First-principles data

ordered Hf<sub>0.5</sub>Ti<sub>0.5</sub>O<sub>2</sub> (space group #119), -1.2% equibiaxial strain in (001) by PBEsol => theoretical bandgap 2.37 eV [measured: Hf0.5Ti0.5O2 (orthorhombic, Pbcn): optical gap 3.42 eV (film, annealed, indirect allowed transition, XPS Hf:Ti 0.38:0.62, optical absorption)]
lanthanum scandium oxide LaScO<sub>3</sub> (space group #156) by PBEsol => formation energy -3.41 eV per atom
ordered Hf<sub>0.5</sub>Zr<sub>0.5</sub>O<sub>2</sub> (space group #123), lattice fixed to that of HfTiO<sub>4</sub> by PBE => theoretical bandgap 3.70 eV
SnGe7Se8 (space group Cm), +2% uniaxial strain along [100] by rev-vdW-DF2 => unit cell dimension a 9.021 angstrom, cell parameter along the b axis 7.783 angstrom, unit cell dimension c 11.04 angstrom, calculated density 5.395 g/cm^3, ⟨d<sub>NN</sub>⟩ 2.602 angstrom, shortest Sn–neighbor distance in the first coordination shell 2.789 angstrom
cesium mercury selenide Cs<sub>2</sub>HgSe (space group #225), lattice fixed to that of Cs<sub>2</sub>HgTe by r2SCAN => theoretical lowest direct band-gap energy E<sub>dir</sub> 2.100 eV
intermetallic FePtCo (space group #44) by PBE => magnetic moment 1.63 μB/atom
P<sub>2</sub>TeO<sub>8</sub> (space group #58), starting from the P21/c structure by PBE+D3(BJ) => formation energy -1.55 eV per atom
intermetallic LaLi<sub>2</sub>In (space group #225), at 1 GPa by r2SCAN => electronic density of states near the Fermi level (within about 0.2 eV) 0.230 states/eV per atom, Fermi-surface average of v<sub>F</sub> 4.198 10⁵ m/s
PtVS<sub>2</sub>Se<sub>2</sub> (space group #164), -0.8% equibiaxial strain in (0001) by vdW-DF-cx => magnetic moment 0.19 μB/atom
ordered In<sub>0.25</sub>Ga<sub>0.75</sub>P (space group #156) by MACE-MPA-0 (machine-learned potential) => mean atomic volume 22.4 Å3/atom
AuNaC<sub>2</sub>N<sub>2</sub> (space group #148), at 10 GPa by HSE06 => theoretical bandgap 0.74 eV
intermetallic AuGa<sub>3</sub> (space group #38), +3% equibiaxial strain in (001) by PBEsol (remark: doubtful) => energy relative to the unstrained structure 5.859 meV per atom
B<sub>2</sub>AsSb (space group #115), +2% biaxial strain in (001), no Poisson relaxation by r2SCAN (remark: without LO-TO splitting) => highest Γ-point phonon frequency 650 1/cm
titanium hafnium oxide TiHf<sub>2</sub>O<sub>6</sub> (space group #21) by r2SCAN (remark: doubtful) => hole effective mass m<sub>h</sub>* harmonically averaged over directions 2.026 m_0
titanium cobalt nickel silicide TiCoNiSi<sub>6</sub> (space group #156), uniaxial strain ∥ [1-100]: +1% by AM05 => theoretical bandgap 0.00 eV
CSi3O8 (space group P3) by revPBE => hole effective mass m<sub>h</sub>* harmonically averaged over directions 1.743 m_0
B-Nb2O5 (space group C2/c) by r2SCAN (remark: doubtful: it includes the strain energy of another functional's geometry) => formation energy -2.93 eV per atom [measured: Nb2O5 (phase not stated): formation enthalpy -462.96 kcal/mol, or -2.868 eV/atom (298 K)]
wurtzite CdS (space group #186), starting from the wurtzite structure by HSE06@PBE => theoretical lowest direct band-gap energy E<sub>dir</sub> 2.044 eV [measured: band gap 2.42 eV]
rubidium niobium oxide Rb<sub>3</sub>NbO<sub>8</sub> (space group #121) by MACE-MPA-0 (machine-learned potential) => mean atomic volume 17.7 Å3/atom
zinc cadmium telluride ZnCd<sub>5</sub>Te<sub>6</sub> (space group #157), -1% equibiaxial strain in (0001) by WC => mean atomic volume 32.3 Å3/atom
ordered MoS<sub>0.8</sub>Se<sub>1.2</sub> (space group #164) by HSE06 => theoretical bandgap 0.00 eV
AlIn<sub>4</sub>PAs<sub>4</sub> (space group #8), -2% equibiaxial strain in (010) by HSE06@PBE => theoretical lowest direct band-gap energy E<sub>dir</sub> 0.906 eV
Au2In (space group P63/mmc) by optB88-vdW => electronic density of states near the Fermi level (within about 0.2 eV) 0.304 states/eV per atom
Sr2RuSnO6 (space group I4/m, tetragonal), -0.8% uniaxial strain along [001] by PBEsol => electronic density of states near the Fermi level (within about 0.2 eV) 0.483 states/eV per atom, DOS spin polarization near E<sub>F</sub> -99.53 %, maximum spin magnetic moment on a single atom 1.376 μ_B, energy relative to the unstrained structure 0.626 meV per atom, stress along the uniaxial loading direction (positive for tension) -2.011 GPa